Within r2SCAN, In1 S1 [Pnnm] is found to have a bulk modulus K of 27 GPa.
Within r2SCAN, Mg1 Ni6 Sc12 [Im-3] is found to have a bulk modulus K of 70 GPa.
Within r2SCAN, LaHg2 [P6/mmm] is found to have a bulk modulus K of 57 GPa.
GaAl3N4 [Cm] was studied in r2SCAN, where its bulk modulus K equals 208 GPa.
Within r2SCAN+rVV10, In1 Sn1 Te3 [R-3] is found to have a bulk modulus K of 26 GPa.
Within r2SCAN+U, Mn1 O6 Rb1 W1 Y1 [P2₁] is found to have a bulk modulus K of 70 GPa.
Within r2SCAN+rVV10, Cu3 K3 Nb2 Se8 [C2/c] is found to have a bulk modulus K of 20 GPa.
Within r2SCAN, Ir1 O3 Sr2 [Immm] is found to have a bulk modulus K of 121 GPa.
ilmenite-type NaNbO₃ [R-3] was studied in r2SCAN, where its bulk modulus K equals 87 GPa. In experiments on NaNbO3 (Pbcm), the bulk modulus is 157.5 GPa (298 K).
Within r2SCAN+rVV10, Pb5 Te6 [C2/m] is found to have a bulk modulus K of 31 GPa.
Li3 Mg1 Zn1 [Cmcm] was studied in r2SCAN, where its bulk modulus K equals 26 GPa.
C3 Lu2 N6 [R32] was studied in r2SCAN+rVV10, where its bulk modulus K equals 91 GPa.
Within r2SCAN, Bi3 Fe4 Gd1 O12 [Pm] is found to have a bulk modulus K of 181 GPa.
Ni1 Pd3 Si4 [P2₁/m] was studied in r2SCAN, where its bulk modulus K equals 167 GPa.
Within r2SCAN, TmVO3 [Pnma] is found to have a bulk modulus K of 207 GPa.
Within r2SCAN, Cd1 Na4 O3 [Cc] is found to have a bulk modulus K of 49 GPa.
YF3 [P-3c1] was studied in r2SCAN, where its bulk modulus K equals 137 GPa.
Ca1 In5 O8 [R-3m] was studied in r2SCAN, where its bulk modulus K equals 144 GPa.
Within r2SCAN+rVV10, Ba3 Bi1 Sn4 [I4/mcm] is found to have a bulk modulus K of 32 GPa.
Within r2SCAN, Au1 Be3 Os2 [P4/mmm] is found to have a bulk modulus K of 206 GPa.
wurtzite CdO was studied in r2SCAN, where its bulk modulus K equals 100 GPa. Measurements on CdO (Fm-3m) find a bulk modulus of 150 GPa (powder, high-pressure X-ray diffraction).
Ga1 O3 Ti1 [P-3] was studied in r2SCAN, where its bulk modulus K equals 125 GPa.
Al4 Fe5 [I4/mmm] was studied in r2SCAN, where its bulk modulus K equals 137 GPa.
Sc5 Si2 Te1 [Cmcm] was studied in r2SCAN+rVV10, where its bulk modulus K equals 88 GPa.